SrAl2Ge2 (P-3m1): calculated and measured properties

Lattice constant c: calculated: PBEsol 7.371 Å; PBE 7.506 Å | lab: 7.443 Å (trigonal CaAl2Si2-type, single crystal, 200 K, single-crystal X-ray diffraction)
Lattice constant a: calculated: PBEsol 4.215 Å; PBE 4.268 Å | lab: 4.225 Å (trigonal CaAl2Si2-type, 300 K, powder X-ray diffraction); 4.216 Å (trigonal CaAl2Si2-type, single crystal, 200 K, single-crystal X-ray diffraction)